{"formula": "ThB2C", "sg": "Pmma", "xc": "PBEsol", "mean atomic volume [Å3/atom]": 12.1}
{"formula": "CaAgSb", "sg": "Pnma", "case": "temperature: 300", "measured": "thermal conductivity = 0.59 W/(m K) (polycrystal, 98% dense, 300 K, less the electrons' part, laser flash with Dulong-Petit heat capacity)", "xc": "Boltzmann equation in PET-MAD, on a structure that the potential relaxed and DFT didn't", "average phonon thermal conductivity at 300 K from Boltzmann transport with an ML potential [W/m·K]": 0.77, "largest eigenvalue of the κl tensor at 300 K (MLIP + BTE) [W/m·K]": 0.78, "lowest directional lattice thermal conductivity at 300 K from the Boltzmann transport equation with a machine-learning interatomic potential [W/m·K]": 0.77, "anisotropy factor κ_lat(max)/κ_lat(min) at T = 300 K from the BTE with MLIP force constants": 1.00, "average lattice thermal conductivity without isotope scattering at 300 K from the Boltzmann transport equation with a machine-learned interatomic potential [W/m·K]": 0.78, "average phonon linewidth-to-frequency ratio at 300 K from the Boltzmann transport equation with a machine-learned interatomic potential [%]": 4.6}
{"formula": "RbNa2B3O6", "sg": "Cc", "xc": "r2SCAN, of the electrons alone, at long wavelengths", "n": 1.520, "birefringence": 0.095}
{"formula": "NaTaW2S6", "sg": "P-62m", "case": "temperature: 300", "xc": "r²SCAN", "max. principal κL (300 K, BTE, r2SCAN) [W/m·K]": 19.14, "minimum over directions of the r2SCAN lattice thermal conductivity (LTC) at 300 K [W/m·K]": 0.79, "κL,max/κL,min (r2SCAN, 300 K)": 24.1, "κL (avg., isotopically pure, 300 K, r2SCAN-BTE) [W/m·K]": 13.46, "mode-averaged phonon linewidth normalized by frequency at 300 K with the r2SCAN meta-GGA [%]": 0.7, "fraction of the phonon thermal conductivity carried by interband tunneling at 300 K (r2SCAN BTE) [%]": 1}
{"formula": "LuNiB4", "sg": "Cmmm", "xc": "r²SCAN", "mean atomic volume [Å3/atom]": 9.2}
{"formula": "KLa2BiO6", "sg": "P-3m1", "xc": "r²SCAN", "theoretical bandgap energy [eV]": 1.05}
{"formula": "Na2CdGeO4", "sg": "Pmn21", "case": "temperature: 300", "xc": "Boltzmann equation in PET-MAD, on a structure that the potential relaxed and DFT didn't", "average phonon thermal conductivity at 300 K from Boltzmann transport with an ML potential [W/m·K]": 4.89, "largest eigenvalue of the κl tensor at 300 K (MLIP + BTE) [W/m·K]": 5.86, "lowest directional lattice thermal conductivity at 300 K from the Boltzmann transport equation with a machine-learning interatomic potential [W/m·K]": 3.45, "anisotropy factor κ_lat(max)/κ_lat(min) at T = 300 K from the BTE with MLIP force constants": 1.70, "average lattice thermal conductivity without isotope scattering at 300 K from the Boltzmann transport equation with a machine-learned interatomic potential [W/m·K]": 4.94, "average phonon linewidth-to-frequency ratio at 300 K from the Boltzmann transport equation with a machine-learned interatomic potential [%]": 2.4}
{"formula": "Sc2WO6", "sg": "P321", "xc": "r²SCAN", "E_form [eV/atom]": -3.21}
{"formula": "InGaS2", "sg": "P-1", "xc": "r2SCAN+rVV10", "low-frequency dielectric constant": 12.1}
{"formula": "L12 YPt3", "sg": "Pm-3m", "measured": "volume = 16.84 Å³/atom (diffraction)", "xc": "BEEF-vdW", "mean atomic volume [Å3/atom]": 17.9}
{"formula": "YNb7Zn2", "sg": "P4/mmm", "xc": "r²SCAN", "ω_log (r2SCAN) [meV]": 10.6, "λL (clean limit) [nm]": 66, "clean-limit coherence length (r2SCAN) [nm]": 9, "superconducting gap variation over the Fermi surface (r2SCAN) [%]": 29, "λ⟨ω²⟩ (r2SCAN) [meV²]": 358}
{"formula": "MnThSe3", "sg": "Cmcm", "xc": "r²SCAN", "largest atomic magnetic moment [μB]": 4.32, "magnetisation μ0M [T]": 0.00, "FM stabilisation energy against the most favourable competing order [meV per magnetic atom]": -28}
{"formula": "LuCuSe2", "sg": "Pnma", "xc": "r2SCAN+D4, averaged at 300 K", "⟨mh*⟩ [m0]": 0.74}
{"formula": "LiSnN", "sg": "P63mc", "xc": "r²SCAN", "theoretical bandgap energy [eV]": 1.16}
{"formula": "CsAlSiO4", "sg": "F-43m", "xc": "HSE06", "theoretical direct band gap [eV]": 6.54, "crystal density [g/cc]": 3.57, "energy relative to competing phases [meV per atom]": 45}
{"formula": "Li2CaSnSe4", "sg": "I-42m", "xc": "r²SCAN", "remark": "without LO-TO splitting", "ω_max(Γ) [cm-1]": 366}
{"formula": "Ba2TiSnO6", "sg": "Amm2", "xc": "r²SCAN", "theoretical EP at the smallest direct gap [eV]": 1.91}
{"formula": "CaO2", "sg": "C2/c", "xc": "r²SCAN", "total magnetic moment per atom [μB/atom]": 0.00}
{"formula": "Sc2AlSi3", "sg": "Amm2", "case": "wavelength: 633, thickness: 10", "xc": "PBEsol, for the best-conducting or the mean polarisation", "ħω_p of the lowest plasmon (most conductive polarisation or polarisation average) [eV]": 16.41}
{"formula": "Rb2BiS2F", "sg": "P-3m1", "xc": "DD-r2SCANH with spin-orbit coupling", "offset of the lowest direct gap above the band gap computed with DD-r²SCANH [eV]": 0.59}
{"formula": "Sr2PbO3", "sg": "Cm", "xc": "r²SCAN", "E_form [eV/atom]": -2.37}
{"formula": "Hf3Ru2RhSn3", "sg": "P-62m", "case": "element: Sn", "xc": "PBEsol, harmonic", "lowest zone-centre optic phonon wavenumber calculated with PBEsol (negative when imaginary) [cm-1]": 80, "highest Γ-point phonon frequency without LO-TO splitting (PBEsol) [cm-1]": 221, "lowest cell-doubling zone-boundary phonon frequency from PBEsol (imaginary frequencies given as negative) [cm-1]": -48, "largest imaginary phonon frequency from PBEsol (shown as negative, 0 if none) [cm-1]": -48, "maximum phonon frequency (PBEsol) [cm-1]": 234}
{"formula": "CaN2", "sg": "C2/c", "xc": "r²SCAN", "crystal density [g/cc]": 2.93, "energy relative to competing phases [meV per atom]": 22, "electronic density of states at the Fermi level N(EF) [per eV per atom]": 0.43}
{"formula": "Li2PtO3", "sg": "C2/m", "measured": "band gap = 2.3 eV (UV-visible reflectance)", "xc": "HSE06", "theoretical bandgap energy [eV]": 3.74}